First-principles data

Compound & Symmetry & Case & Method & Remark & Result & expt. \\
\hline
KAgTiF$_6$ & P312, #149 & - & SevenNet-0+D3(BJ) (machine-learned potential) & - & lowest optical phonon at the zone centre (negative if imaginary) -33.17 cm⁻¹ & - \\
AlBN2 & Pmc21 & -3.6% biaxial strain in the (100) plane & PBEsol & - & energy relative to the unstrained cell 45.06 meV/atom; mean in-plane stress, positive in tension -25.28 GPa & - \\
BaRh$_2$GeAs & I4mm, #107 & - & r²SCAN & - & energy of formation -0.90 eV per atom & - \\
1T-NbSe2 & P-3m1 & - & rVV10 & - & lowest optical phonon at the zone centre (negative if imaginary) 140.4 cm⁻¹ & - \\
SnPbSi$_2$Te$_6$ & P312, #149 & - & r2SCAN+rVV10 & - & density of states within about 0.2 eV of the Fermi level 0.271 states/eV per atom & - \\
V$_5$Pd & Cmmm, #65 & uniaxial strain ∥ [001]: -2.25% & SevenNet-l3i5 (machine-learned potential) & - & energy relative to the unstrained cell 2.617 meV/atom; uniaxial stress, positive in tension -2.749 GPa & - \\
Si2Ge3C & Imm2 & - & GFN1-xTB (tight binding) & - & lowest optical phonon at the zone centre (negative if imaginary) 72.81 cm⁻¹ & - \\
Ca$_2$AuIn & P4/mmm, #123 & - & LDA (VWN) & doubtful & mean Fermi velocity 5.048 10⁵ m/s & - \\
zincblende zinc(II) selenide & - & - & r²SCAN & - & volume 22.7 Å³ per atom & volume 22.55 Å³/atom (diffraction) \\
HfZrTiS6 & P3m1 & -1.5% uniaxial strain along [11-20] & r2SCAN+D3(BJ) & - & volume 21.2 Å³ per atom & - \\
ordered MnRu$_2$Al$_{1.5}$In$_{1.5}$ & I4/mmm, #139 & - & PBEsol+DMFT & - & largest lasting moment of a d shell in the paramagnet 3.337 μB; largest instantaneous moment of a d shell 3.514 μB & - \\
BaSr2NiO4 & C2/c & - & HSE06 & - & calculated band gap 3.27 eV & - \\